Calculated properties

| Compound | Symmetry | System | Functional | Remark | Result | observed |
|---|---|---|---|---|---|---|
| Pt3Se4Te2 | P3m1 | uniaxial strain ∥ [11-20]: -0.8% | rVV10 | - | lowest zone-center optical phonon frequency (negative if imaginary) 28.47 cm⁻¹ | - |
| YPt2In intermetallic | Fm-3m | - | SevenNet-0 (machine-learned potential) | - | compression modulus 119 GPa | - |
| lithium iron fluoride (LiFeF4) | Cmmm | +1.6% strain along [100], no Poisson relaxation | PBEsol+DMFT | - | maximum long-time d-shell magnetic moment in the paramagnetic phase 4.809 μ_B; largest instantaneous d-shell magnetic moment 4.827 μ_B | - |
| SO2 | P21 | at a pressure of 3 GPa | vdW-DF-C09 | - | cell volume per atom 13.1 Å^3/atom | SO2 (Aea2) at ambient pressure: volume 18.45 Å³/atom (143 K, diffraction) |
| orthorhombic Cu2GeSe3 | Imm2 | - | PET-OMat-S (machine-learned potential) | - | cell volume per atom 22.3 Å^3/atom | Cu2GeSe3 (Cc): volume 21.48 Å³/atom (293 K, diffraction) |
| trirutile-type MgTa2O6 | - | uniaxial strain ∥ [110]: -1.6% | DD-RSH-CAM | - | theoretical smallest direct gap 5.611 eV | MgTa2O6 (P42/mnm): optical gap 4.28 eV (at an unstated temperature, from the absorption edge in transmission, on a single crystal) |
| barium mercury fluoride (BaHgF4) | P4/mmm | - | PBEsol | without LO-TO splitting | ω_max(Γ) 351 cm⁻¹ | - |
| BaSrS2O8 | R-3 | at a pressure of 15 GPa | HSE06 | - | theoretical band-gap energy 8.83 eV | - |